Computed values

At the r2SCAN+rVV10 level, Pa₂GaSb₃ (space group P4̄m2) shows a volume of 25.8 Å³ per atom.
According to r2SCAN+rVV10, Tl₄Ta₂S₁₁ (space group P1̄) has a volume of 25.4 Å³ per atom. As measured, it has a volume of 25.74 Å³/atom (diffraction).
According to r2SCAN, SrMg₄Sn₃ (space group P4/mmm) has a volume of 27.2 Å³ per atom.
According to r2SCAN+rVV10, KAu₂P (space group P4/nmm) has a volume of 24.5 Å³ per atom.